Computed values

## CoNi2Ge2 (space group C2/c)
r²SCAN results
volume: 12 Å³/atom

## AgGeSiTe₄ (space group P4/nmm, no. 129)
r2SCAN+rVV10 results
volume: 26 Å³/atom

## Sc₂Se₃O₉ (space group R3m, no. 160)
r2SCAN+rVV10 results
volume: 15 Å³/atom
measured: Sc2Se3O9 (P63/m): volume 15.68 Å³/atom (diffraction)

## V₂CrFeLiCsO₉ (space group P2₁/m, no. 11)
r²SCAN results
volume: 15 Å³/atom

## W₃Sc₂N₆ (space group P6₃/mmc, no. 194)
r²SCAN results
volume: 11 Å³/atom

## MoVS₄F (space group P-1, no. 2)
r2SCAN+rVV10 results
volume: 17 Å³/atom

## WVScO₇ (space group P2₁/c, no. 14)
r2SCAN+rVV10 results
volume: 13 Å³/atom

## Ca3Ni5 (space group P63/mmc)
r²SCAN results
volume: 17 Å³/atom

## Ni₂B (space group Cmce, no. 64)
r²SCAN results
volume: 9 Å³/atom
measured: Ni2B (I4/mcm): volume 8.82 Å³/atom (diffraction)

## SnMo₂SrAs₆ (space group P-1, no. 2)
r²SCAN results
volume: 22 Å³/atom

## columbite-type V₂ZnO₆
r2SCAN+rVV10 results
volume: 10 Å³/atom
measured: V2ZnO6 (C2): volume 11.07 Å³/atom (diffraction)

## Hf₂SiAs₃ (space group P-4m2, no. 115)
r²SCAN results
volume: 18 Å³/atom